Benchmark for (NH4)2C6O8N6 (C2/m)

Volume
- calculated, PET-OMAD-S+D3(BJ) (machine-learned potential): 9.413 Å³/atom
- calculated, HSE06+D3: 9.601 Å³/atom
- calculated, r2SCAN+D3(BJ): 9.341 Å³/atom
- calculated, r2SCAN+rVV10: 9.15 Å³/atom
- calculated, rVV10: 9.498 Å³/atom
- expt.: 9.69 Å³/atom (294 K, diffraction)